Experiment gives BaF2 (Fm-3m) a volume of 19.86 Å³/atom (diffraction). With MACE-MPA-0 (machine-learned potential), we obtain for cubic BaF2 (Fm-3m) an atomic volume of 21 Å^3/atom. Calculations on Fe3Co2Ni (Cmmm) ((001) in-plane biaxial strain of +3%, no out-of-plane cell relaxation) with DFT (PBE) yield an average nearest-neighbour interatomic distance of 2.502 Å, a shortest Ni–neighbor distance in the first coordination shell of 2.512 Å and a longest Ni bond length in the first coordination shell of 3.022 Å. Calculations on InAlO3 (R3c) with SevenNet-l3i5 (machine-learned potential) (remark: without LO-TO splitting) yield a highest optical phonon frequency at Γ of 669 1/cm. With MACE-MPA-0+D3(BJ) (machine-learned potential), we obtain for Pb2LaTaO6 (C2/m) an incompressibility of 123 GPa. With DFT (PBE), we obtain for YNbO4 (I-4m2) a harmonic mean of the directional hole effective masses of 2.946 m₀. With GFN1-xTB (tight binding), we obtain for In3PAs2 (Imm2) an incompressibility of 57 GPa. Calculations on CaHF (F-43m) with DFT (PBEsol) yield an atomic volume of 13 Å^3/atom. Calculations on CrMn2GaN (Pmm2) with PW91 (remark: doubtful: it includes the strain energy of another functional's geometry) yield an enthalpy of formation of -0.3 eV per atom. With DFT (PBEsol), we obtain for NaMgAs (P4/nmm) (-1.5% uniaxial strain along [100]) (remark: without LO-TO splitting) a highest optical phonon frequency at Γ of 314 1/cm. With DFT (PBEsol), we obtain for ZrNb4N5 (Immm) an atomic volume of 11 Å^3/atom. Calculations on Ag2TaNbO6 (R-3) with SevenNet-l3i5 (machine-learned potential) (remark: without LO-TO splitting) yield a highest optical phonon frequency at Γ of 867 1/cm. With rev-vdW-DF2, we obtain for SnGeBi2Te5 (R3m) an enthalpy of formation of -0.2 eV per atom. With PBE+D3(BJ), we obtain for SbAsF6 (Pm) (remark: doubtful) a lattice parameter along the a axis of 4.435 Å and a longest F bond length in the first coordination shell of 2.009 Å. With GFN1-xTB (tight binding), we obtain for wurtzite SiGe (P63mc) a G_VRH of 37.59 GPa, a modulus of elasticity (Hill average) of 96.76 GPa and a ΔE relative to Imm2 of 25.30 meV per atom. Calculations on AlHf2TaO8 (I-4) with MACE-MPA-0 (machine-learned potential) yield an elastic tensor component C11 of 388.4 GPa, an elastic tensor component C12 of 189.7 GPa, an elastic tensor component C13 of 103.2 GPa, an elastic tensor component C33 of 314.7 GPa and an elastic tensor component C44 of -21.61 GPa. Calculations on W2IrPt (Pmm2) with DFT (PBE) yield an enthalpy of formation of -0.3 eV per atom. Calculations on AgFeGa4Se8 (C2) (+6.75% shear, axes [010] and [100]) with DFT (PBE) yield an average nearest-neighbour interatomic distance of 2.434 Å, a shortest Ag–neighbor distance in the first coordination shell of 2.633 Å and a longest Ag bond length in the first coordination shell of 2.649 Å. Calculations on CoSBr (Pmmn) with optB88-vdW yield an atomic volume of 20 Å^3/atom. With SevenNet-0 (machine-learned potential), we obtain for W2TaSi6 (Fmmm) (remark: without LO-TO splitting) a highest optical phonon frequency at Γ of 344 1/cm. Calculations on SrMgHfZrO6 (Pmm2) (at 8 GPa) with DFT (PBEsol) yield a lattice parameter along the a axis of 5.672 Å, a unit-cell parameter b of 5.675 Å, a cell length c of 4.125 Å, a ρ of 5.974 g cm⁻³, an average nearest-neighbour interatomic distance of 2.057 Å and a shortest Mg–neighbor distance in the first coordination shell of 2.075 Å. Calculations on KIn2CSb (P4mm) with PET-OMat-S (machine-learned potential) yield an incompressibility of 24 GPa. Calculations on SrCaO2 (R-3m) (under 4 GPa pressure) with DFT (r2SCAN) yield a theoretical lowest direct band-gap energy E_dir of 4.085 eV. Calculations on TaNbSi4 (P2) (+2.25% shear, axes [001] and [100]) with DFT (r2SCAN) yield a density of states within about 0.4 eV of the Fermi energy of 0.282 states/eV per atom, a strain-induced change in total energy of 3.465 meV per atom and a σ_shear of 3.397 GPa. Calculations on Na6S5O (P31m) (+3.6% biaxial strain parallel to (0001)) with DFT (PBEsol) yield an atomic volume of 22 Å^3/atom.